GGA-PBE gives CrB-type CuZr a D(E) averaged from about 0.2 eV below to about 0.2 eV above EF of 0.920 states/eV per atom.

GGA-PBEsol predicts that Li4ScNbN4 (P2/m) has an electron effective mass m* of 0.57 m₀.

When SnSSe (alloy, P-3m1) is measured, the band gap is 1.59 eV (nanostructure, diffuse reflectance). LDA (VWN) predicts that Janus SnSSe (P3m1, no. 156) has a calculated band gap of 0.59 eV.

GGA-PBEsol gives trigonal Cd₃Mg₃S₅Se (P3m1, no. 156) an electron effective mass m* of 0.18 m₀.

DFT-LDA predicts that Mg5Al3 (C2) has an average volume per atom of 19.2 Å³/atom.

r²SCAN gives VTiCN (P4/mmm) (+3.6% shear strain between [001] and [110]) a D(E) averaged from about 0.2 eV below to about 0.2 eV above EF of 0.499 states/eV per atom and a mean Fermi speed of 5.152 10⁵ m/s.

rigid-ion Morse (force field) predicts that rhombohedral ordered Ba₀.₅Sr₀.₅O (R3̄m, no. 166) (biaxial ε∥ = -1.5%, (0001) plane) has an average volume per atom of 18.5 Å³/atom.

r2SCAN+rVV10 gives trigonal ordered SnS₁.₅Se₀.₅ (P3̄m1, no. 164) (constrained to the Mo₂S₃Se lattice) a D(E) averaged from about 0.4 eV below to about 0.4 eV above EF of 0.343 states/eV per atom.

Vashishta (force field) gives orthorhombic tridymite (silicon dioxide) (C222₁, no. 20) (biaxial ε∥ = -0.75%, (001) plane) a strain energy per atom of 0.342 meV atom⁻¹ and a direction-averaged in-plane stress σip (positive for tension) of -0.511 GPa.

DFT-LDA gives cubic MnNi₃ (Pm3̄m, no. 221) (biaxial ε∥ = +0.8%, (110) plane) (remark: doubtful) a total density of states (TDOS) at EF of 1.527 states/eV per atom.

r²SCAN gives cubic YCu (Pm3̄m, no. 221) (remark: without LO-TO splitting) a highest optical phonon frequency at Γ of 147 1/cm.

DFT-LDA predicts that rhombohedral Ta₂Mo₂O₁₁ (R3̄m, no. 166) (+2.25% [112̄0] uniaxial strain) has an electron effective mass m* of 0.67 m₀.

bond-order (force field) predicts that trigonal ordered CdSe₀.₅Te₀.₅ (P3m1, no. 156) ((0001) biaxial strain, ε∥ = +2.25%, ε⊥ = 0) has a strain energy per atom of 9.834 meV atom⁻¹ and a direction-averaged in-plane stress σip (positive for tension) of 2.146 GPa.

GGA-PBE gives tetragonal ordered Hf₀.₂₅Zr₀.₇₅Se₂ (P4̄m2, no. 115) a calculated band gap of 0.32 eV.

GGA-PBE predicts that NbWO4 (Cmmm) (-2.4% biaxial strain in the (001) plane) has a maximum first-shell bond length around tungsten of 2.041 angstrom and an out-of-plane strain ε⊥ for the (001) orientation of 2.381 %.

GGA-PBEsol gives orthorhombic ZrMnSn₂ (Pmm2, no. 25) (ferromagnetically ordered) an a of 3.219 angstrom, a lattice constant b of 4.420 angstrom, a lattice parameter c of 5.662 angstrom, a ρ_calc of 7.907 g/cm^3 and a mean nearest-neighbour distance of 2.871 angstrom.